First-principles data

At the DFT-PBE level, Ti2GeO6 [C222] shows a crystal density of 2.536 g/cc, an average nearest-neighbor distance ⟨dNN⟩ of 1.784 Å, a cell parameter a of 5.703 Å, a b-axis lattice constant of 9.759 Å and a unit-cell parameter c of 6.221 Å. According to DFT-PBEsol, SrLi9Co2 [P6/mmm] has a ΔHf of 0.3 eV/atom. According to PBE0, CaPbCrNbO6 [F-43m] has a total magnetic moment per atom of 0.3 μB per atom. According to DFT-PBEsol, BaBeS4 [P21/c] (remark: doubtful) has an electron effective mass m* of 0.63 m₀. At the SevenNet-l3i5 (machine-learned potential) level, a nanosheet of tungsten dioxide (WO2) shows a frequency of the lowest Γ-point optical mode (negative values denote imaginary frequencies) of 255.8 cm-1. At the PET-OMat-S (machine-learned potential) level, Li3Fe3PtO8 [R-3m] (remark: not the ground state) shows a frequency of the lowest Γ-point optical mode (negative values denote imaginary frequencies) of 99.27 cm-1. At the DFT-PBE level, KTlBr2 [P-3m1] (remark: without LO-TO splitting) shows an ω_max(Γ) of 118 cm-1. According to r²SCAN+rVV10, Fe3Sn [Fm-3m] has a total magnetic moment per atom of 1.8 μB per atom. As measured, Fe3Sn (P63/mmc) has a saturation moment per atom of 1.7 μB (single crystal, 2 K, SQUID magnetometry).